First-principles data

| Compound | Symmetry | Case | Method | Remark | Result | measured |
|---|---|---|---|---|---|---|
| Ga-I | - | - | PET-OMat-S (machine-learned potential) | - | average volume per atom 20.3 Å3/atom | volume = 19.59 Å³/atom (diffraction) |
| Ba₂O₄Ti (001) surface | I4/mmm, no. 139 | 20.2 Å thick | DFT-PBE | - | surface energy 0.34 J m⁻² | - |
| Al3Ni2 | R-3m | (0001) surface, 9.9 Å film | PET-OMat-S (machine-learned potential) | - | surface energy 1.10 J m⁻² | - |
| GeSiZr₂ | Pmn2₁, no. 31 | - | PET-MAD-S 1.6 (machine-learned potential) | without LO-TO splitting | highest optical phonon frequency at Γ 329 1/cm | - |
| scheelite-type NaO4I | I41/a | (001) surface, 14.7 Å film | DFT-r2SCAN | - | surface energy 0.25 J m⁻² | - |
| Co₃FeNi₃Pt | P4̄m2, no. 115 | - | EAM (force field) | - | average volume per atom 11.3 Å3/atom | - |
| Al₄Co₂IrNi | Pmmm, no. 47 | Cu at the Co position (site 1 of 2), with 25% copper | DFT-PBEsol | - | a-axis lattice constant 2.900 Å; cell parameter along the b axis 5.821 Å; cell parameter along the c axis 5.766 Å; average nearest-neighbor distance at the 8-coordinate dopant site 2.485 Å; volume change per atom 1.554 % | - |
| F₂HfTe | P4/mmm, no. 123 | - | DFT-PBEsol | - | a-axis lattice constant 4.133 Å; cell parameter along the c axis 5.474 Å | - |
| Cl₃Cs₂F₃Tl₂ | R3m, no. 160 | neutral Tl-site vacancy (site 2 of 2), vs. pure elements, 30 atoms/cell | DFT-r2SCAN | doubtful: it includes the strain energy of another functional's geometry | defect formation energy 3.61 eV | - |
| Ti2SiGe3 | C2 | (100) surface, 6.4 Å film | DFT-PBEsol | - | nearest-neighbor distance averaged over all atoms 2.564 Å; film thickness measured between the outermost atomic centers 4.563 Å; minimum distance between any two atoms 2.509 Å | - |
| Ti | Fm-3m | (001) surface, 8.2 Å film | MEAM (force field) | - | surface energy 2.48 J m⁻² | Ti (P63/mmc): mean surface energy = 1.7 J/m² |
| AlGa₃InN₈Y₃ | Pm, no. 6 | - | PET-MAD-S 1.6+D3(BJ) (machine-learned potential) | - | bulk modulus 144 GPa | - |